{"formula": "Ba2NiSe3O9", "sg": "P-1", "xc": "r2SCAN", "largest spin moment on one atom [μB]": 1.690}
{"formula": "niobium dioxide (NbO2)", "case": "two-dimensional crystal", "xc": "PBEsol", "density of states within about 0.2 eV of the Fermi level [states/eV per atom]": 0.903}
{"formula": "LuCuCr3O8", "sg": "#156", "xc": "PBE+U", "volume [Å³ per atom]": 12}
{"formula": "indium antimonide (InSb)", "sg": "#59", "case": "+1% biaxial strain parallel to (100)", "xc": "LDA", "calculated band gap [eV]": 0.0, "experimental value": "unstrained InSb (sphalerite, F-43m): band gap = 0.18 eV (at Γ)"}
{"formula": "wurtzite magnesium oxide", "xc": "GW (G0W0 from PBE)", "calculated smallest direct gap [eV]": 5.559, "experimental value": "MgO (magnesia, Fm-3m): band gap = 7.8 eV"}
{"formula": "Li6O2ClBr", "sg": "P4/mmm", "case": "+3.6% uniaxial strain along [001]", "xc": "HSE06@PBE", "calculated band gap [eV]": 5.9}
{"formula": "Hf2GeSiO8", "sg": "#47", "xc": "PBE", "mean electron effective mass [electron masses]": 0.39}
{"formula": "magnesium silicon nitride (MgSiN2)", "sg": "#166", "xc": "HSE06@PBE", "calculated smallest direct gap [eV]": 6.664, "experimental value": "MgSiN2 (Pna21): smallest direct gap = 6.35 eV (film, optical transmittance)"}
{"formula": "MgCdSe2", "sg": "#156", "xc": "PBE0@PBE", "calculated smallest direct gap [eV]": 2.938}
{"formula": "NbWCP", "sg": "Pmma", "xc": "PET-MAD-S 1.6 (machine-learned potential)", "lowest optical phonon at the zone centre (negative if imaginary) [cm⁻¹]": 117.2}
{"formula": "WMoO6", "case": "two-dimensional crystal", "xc": "HSE06", "calculated smallest direct gap [eV]": 1.887}
{"formula": "LiAg", "sg": "#221", "case": "at the lattice parameters of ScAg", "xc": "PBEsol", "density of states within about 0.2 eV of the Fermi level [states/eV per atom]": 0.304, "mean Fermi velocity [10⁵ m/s]": 8.982, "elastic constant C11 [GPa]": 9.52, "elastic constant C12 [GPa]": 11.76, "elastic constant C44 [GPa]": 18.88}